crystal  space group  case  functional  remark  result  experiment
Rb2Tl2HgBr6  #12  -  r2SCAN+rVV10  -  EFG Vzz (Hg) -1.51 ×10²¹ V/m²; Hg-site field-gradient asymmetry parameter 0.84; magnitude of CQ(Hg) 14.1 MHz; highest nuclear quadrupole resonance frequency of mercury 7.83 MHz  -
BaAu2Te2S6  #2  -  r2SCAN+rVV10  -  magnitude of CQ(Au) 675 MHz; highest nuclear quadrupole resonance frequency of gold 339 MHz  -
V2Se9  #15  -  r2SCAN  -  magnon bandwidth 112 meV; minimum magnon velocity v_min 14 km s⁻¹  -
KHfS2F  #11  sulfur interstitial, in the growth limit that most favours this defect  r2SCAN with HSE06 band edges  -  formation energy with the Fermi level at midgap 0.77 eV  -
2H-barium nickelate  #194  -  GW (G₀W₀@r2SCAN)  -  calculated minimum direct band gap 2.98 eV  -
CsAuSiS3  #12  -  r2SCAN+rVV10  -  magnitude of CQ(Au) 766 MHz; highest nuclear quadrupole resonance frequency of gold 383 MHz  -
CaLa5Zn4  #123  -  r2SCAN  -  EFG Vzz (Ca) 0.80 ×10²¹ V/m²; Ca-site field-gradient asymmetry parameter 0.00; magnitude of CQ(Ca) 0.791 MHz; highest nuclear quadrupole resonance frequency of calcium 0.170 MHz  -
wakefieldite-(Nd) (neodymium vanadate)  -  geometry: r2SCAN  G0W0 and the Bethe-Salpeter equation, for the lowest exciton, which may be dark or indirect  4f levels left out  calculated Eg,opt 3.98 eV  optical gap 3.72 eV (zircon, single crystal, 298 K, direct, optical absorption)
Bi4Te3S3  #160  holes in the valence band  r2SCAN + spin-orbit coupling  The undoped crystal's own electrons and holes change the coefficient by 10 μV/K or more up to 10¹⁹ per cm³ at 300 K, up to 10²⁰ at 600 K and up to 10²⁰ at 900 K, and the second set's often at heavier doping and lower temperature too. Those values, of which some even have their sign reversed, hang on the gap, and on giving electrons and holes the same relaxation time. r2SCAN usually makes a gap too narrow. HSE06 gives these bands a gap of 0.03 eV  thermopower S with 1e+18 carriers/cm³ at 900 K -3 uV/K; thermopower S with 1e+19 carriers/cm³ at 900 K 7 uV/K; thermopower S with 1e+20 carriers/cm³ at 900 K 94 uV/K  -
SrPtGa4  Cmcm  -  r2SCAN  -  EFG Vzz (Pt) 6.22 ×10²¹ V/m²; Pt-site field-gradient asymmetry parameter 0.48  -
PdO2 (palladium dioxide)  #58  holes in the valence band  HSE06 + spin-orbit coupling  -  thermopower S with 1e+18 carriers/cm³ at 900 K 824 uV/K; thermopower S with 1e+19 carriers/cm³ at 900 K 678 uV/K; thermopower S with 1e+20 carriers/cm³ at 900 K 481 uV/K; thermopower S with 1e+21 carriers/cm³ at 900 K 293 uV/K  -
CuCrF6  #148  at T = 600 K  r2SCAN+U  -  100 × F_cubic/F_harmonic at classical thermal displacements 27; percentage of the inverse lifetime of heat-carrying phonons due to four-phonon collisions 13; Wigner coherence term as a percentage of total κL 10  -
Sr3LuIrO6  #167  -  r2SCAN  -  EFG Vzz (Ir) 4.31 ×10²¹ V/m²; Ir-site field-gradient asymmetry parameter 0.00; magnitude of CQ(Ir) 85.0 MHz; highest nuclear quadrupole resonance frequency of iridium 42.5 MHz  -
CsAgOsBr6  #149  -  r2SCAN+rVV10  -  mean Bader basin volume V_Bader of Cs 39.7 Å^3; mean Bader basin volume V_Bader of Ag 20.0 Å^3; mean Bader basin volume V_Bader of Os 15.5 Å^3; mean Bader basin volume V_Bader of Br 36.4 Å^3  -
PbVO3Cl  Pnma  on the r2SCAN+rVV10 structure  G₀W₀@r2SCAN  -  calculated minimum direct band gap 3.72 eV  band gap 2.25 eV (powder, diffuse reflectance)
Sc3MgRu2  #123  neutral vacancy on the scandium sublattice, Wyckoff position 2g (0, 0, 0.29), Sc-rich limit  r2SCAN  -  formation energy before relaxation 3.60 eV  -
Na2BiF6  P42/mnm  -  HSE06  -  highest Bi on-site moment magnitude within atom-centered spheres 0.15 μB; highest F on-site moment magnitude within atom-centered spheres 0.12 μB  -
LiAc2IrO6  #14  -  r2SCAN  -  highest nuclear quadrupole resonance frequency of iridium 243 MHz  -
V4Pt5Zn  #123  -  r2SCAN + spin-orbit coupling  -  magnetocrystalline anisotropy constant -1.90 MJ/m³; anisotropy energy E_ani -0.42 meV per magnetic atom  -
film of tetragonal Mo3B2(201) on cubic Y3Al5O12(110)  -  -  r2SCAN+rVV10  -  interfacial dipole shift 1.81 eV  -
La3IrAl3Sn2  #189  193Ir Mössbauer spectroscopy  r2SCAN  -  quadrupole splitting ΔEQ of Ir 0.33 mm/s; EFG Vzz (Ir) 2.14 ×10²¹ V/m²; Ir-site field-gradient asymmetry parameter 0.00  -
HfP2 (hafnium diphosphide)  #62  -  HSE06 + spin-orbit coupling  -  intrinsic S at 900 K 1 uV/K  -
Cu2MgSiSe2S2  Fmm2  V on Mg's site  DD-RSH-CAM  -  (0/+) level relative to the valence band maximum 0.33 eV  -
GeBi2Te4 on Bi2Te2Se  -  -  HSE06 with a spin-orbit shift  -  calculated band gap Eg of Bi2Te2Se 0.506 eV; calculated band gap Eg of GeBi2Te4 0.532 eV  -
orthorhombic BaAu2P4(001) covered by cubic CdTe(110)  -  -  r2SCAN+rVV10 with HSE06 band edges  -  VBO (CdTe relative to BaAu2P4) -0.97 eV; CBO (CdTe relative to BaAu2P4) -0.43 eV  -
Sr2Cu4AuGe3  #115  -  r2SCAN  -  EFG Vzz (Au) 19.3 ×10²¹ V/m²; Au-site field-gradient asymmetry parameter 0.00  -
film of cubic BAs(111)B on InSe(0001) [P6_3/mmc]  -  -  r2SCAN+rVV10  -  interfacial dipole shift 0.40 eV  -
scheelite lutetium orthovanadate  -  molybdenum-for-vanadium substitution, in the growth limit that most favours this defect  r2SCAN with HSE06 band edges  further charges may be stable  formation energy with the Fermi level at midgap -1.13 eV  -
Ca5Zn2Al  #140  -  r2SCAN  -  Zn-site field-gradient asymmetry parameter 0.70  -
Ni3VTe2S2  #35  -  r2SCAN + spin-orbit coupling  -  mL(V) with spins along the c direction -0.010 μB; mL(Te) with spins along the c direction 0.002 μB; μ_orb of V (spins ∥ a) -0.018 μB; μ_orb of Te (spins ∥ a) 0.004 μB  -
MoP/AlGaN2(000-1) interface  -  -  r2SCAN  -  γ_int 1.82 J/m2  -
inverse perovskite Ba3SiO  -  holes in the valence band  r2SCAN + spin-orbit coupling  The undoped crystal's own electrons and holes change the coefficient by 10 μV/K or more up to 10¹⁹ per cm³ at 600 K and up to 10²⁰ at 900 K, and the second set's often at heavier doping and lower temperature too. Those values hang on the gap, and on giving electrons and holes the same relaxation time. r2SCAN usually makes a gap too narrow  thermopower S with 1e+18 carriers/cm³ at 900 K 1 uV/K  -